{"formula": "BaSrZr2O6", "sg": "Amm2", "xc": "SevenNet-l3i5+D3(BJ) (machine-learned potential)", "mean atomic volume [A^3/atom]": 14.9}
{"formula": "HfW", "sg": "Pm-3m", "xc": "PBEsol", "mean atomic volume [A^3/atom]": 17.9}
{"formula": "BaAl2B2O7", "sg": "R32", "case": "+3% biaxial strain in the (0001) plane", "xc": "CHGNet 0.3.0 (machine-learned potential)", "mean atomic volume [A^3/atom]": 15.7}
{"formula": "CdO6PbSc2", "sg": "P-6m2", "xc": "PBE", "mean atomic volume [A^3/atom]": 14.1}
{"formula": "wurtzite gallium nitride", "sg": "P63mc", "case": "at 2.5 GPa", "experiment": "GaN (P63mc) at ambient pressure: volume 11.52 Å³/atom (diffraction)", "xc": "Tersoff (force field)", "mean atomic volume [A^3/atom]": 11.2}
{"formula": "periclase (magnesium oxide)", "case": "at 5 GPa", "experiment": "MgO (Fm-3m) at ambient pressure: volume 9.34 Å³/atom (296 K, diffraction)", "xc": "PBEsol", "mean atomic volume [A^3/atom]": 9.1}
{"formula": "Al2MnW", "sg": "P4/mmm", "xc": "PBE", "mean atomic volume [A^3/atom]": 14.5}
{"formula": "TaMoGe2Si2", "sg": "Amm2", "xc": "MACE-MPA-0 (machine-learned potential)", "mean atomic volume [A^3/atom]": 14.8}
{"formula": "Al3CuHf2", "sg": "Cm", "xc": "PET-MAD-S 1.6 (machine-learned potential)", "mean atomic volume [A^3/atom]": 16.7}
{"formula": "Co2CrFe3O8", "sg": "R-3m", "case": "(0001) in-plane biaxial strain of +0.75%", "xc": "MACE-MPA-0 (machine-learned potential)", "mean atomic volume [A^3/atom]": 11.3}
{"formula": "rock-salt barium oxide", "sg": "Fm-3m", "case": "at 4 GPa", "xc": "rigid-ion Morse (force field)", "mean atomic volume [A^3/atom]": 19.6}
{"formula": "HfTiO4 (hafnium titanate)", "sg": "P4/nbm", "case": "(001) in-plane biaxial strain of -1.6%", "xc": "PBEsol", "mean atomic volume [A^3/atom]": 10.0}
{"formula": "Si2CGe", "sg": "P-6m2", "xc": "GFN1-xTB (tight binding)", "mean atomic volume [A^3/atom]": 24.9}
{"formula": "MnP-type nickel monosilicide", "case": "(001) in-plane biaxial strain of +2%", "experiment": "unstrained NiSi (Pnma): volume 12.10 Å³/atom (diffraction)", "xc": "PBE", "mean atomic volume [A^3/atom]": 12.5}
{"formula": "Ga2La", "sg": "P6/mmm", "case": "(0001) in-plane biaxial strain of -0.5%", "experiment": "unstrained Ga2La (P6/mmm): volume 23.79 Å³/atom (diffraction)", "xc": "r2SCAN", "mean atomic volume [A^3/atom]": 23.7}
{"formula": "Sr3Ru2O7 (bilayer strontium ruthenate)", "sg": "I4/mmm", "case": "uniaxial [100] strain of +2%", "experiment": "unstrained Sr3Ru2O7 (I4/mmm): volume 12.96 Å³/atom (diffraction)", "xc": "PBE", "mean atomic volume [A^3/atom]": 13.6}
{"formula": "In2N5Sc2Y", "sg": "I4mm", "xc": "PBE", "mean atomic volume [A^3/atom]": 12.9}
{"formula": "NaFeAs (sodium iron arsenide)", "sg": "P4/nmm", "case": "uniaxial [001] strain of -1%", "xc": "PBE", "remark": "doubtful", "mean atomic volume [A^3/atom]": 17.6}
{"formula": "Mo2SSe7W2", "sg": "Pm", "case": "(001) in-plane biaxial strain of +4.5%", "xc": "PBE+D3(BJ)", "mean atomic volume [A^3/atom]": 20.9}
{"formula": "BaSrTi2O6 (BST50)", "sg": "Imm2", "case": "(010) in-plane biaxial strain of +2.4%", "xc": "PBE", "mean atomic volume [A^3/atom]": 13.3}
{"formula": "Mn3Te4Zn", "sg": "P-43m", "xc": "r²SCAN+rVV10", "mean atomic volume [A^3/atom]": 30.9}
{"formula": "Se6TiZr2", "sg": "P-3m1", "xc": "optB88-vdW", "mean atomic volume [A^3/atom]": 24.8}
{"formula": "Heusler GeMnNi2", "xc": "PBEsol", "mean atomic volume [A^3/atom]": 11.7}
{"formula": "wurtzite copper(I) chloride", "sg": "P63mc", "case": "uniaxial [1-100] strain of +1.6%", "experiment": "unstrained CuCl (P63mc): volume 21.25 Å³/atom (diffraction)", "xc": "RPBE", "mean atomic volume [A^3/atom]": 21.6}
{"formula": "CsGaO6Re2", "sg": "P4/mmm", "case": "(001) in-plane biaxial strain of -2%", "xc": "PBEsol", "mean atomic volume [A^3/atom]": 12.9}
{"formula": "Ba4SrZr5O15", "sg": "Cmmm", "xc": "rigid-ion Morse (force field)", "mean atomic volume [A^3/atom]": 14.7}
{"formula": "HfNbSi4Ti2", "sg": "Pmmm", "case": "(100) in-plane biaxial strain of +0.8%", "xc": "PBEsol", "mean atomic volume [A^3/atom]": 15.3}
{"formula": "Ga7PSb6", "sg": "R3m", "xc": "PET-OMat-S (machine-learned potential)", "mean atomic volume [A^3/atom]": 28.7}
{"formula": "tetrataenite (FeNi)", "case": "(001) in-plane biaxial strain of -4.5%", "experiment": "unstrained FeNi (P4/mmm): volume 11.49 Å³/atom (diffraction)", "xc": "r2SCAN", "mean atomic volume [A^3/atom]": 10.6}
{"formula": "TaNbMo3", "sg": "R3m", "xc": "PBE", "mean atomic volume [A^3/atom]": 16.7}
{"formula": "CuMg2O4Zn", "sg": "R3m", "xc": "SevenNet-l3i5 (machine-learned potential)", "mean atomic volume [A^3/atom]": 9.8}
{"formula": "Fe3Zn", "sg": "Pm-3m", "xc": "PET-OMat-S (machine-learned potential)", "mean atomic volume [A^3/atom]": 12.2}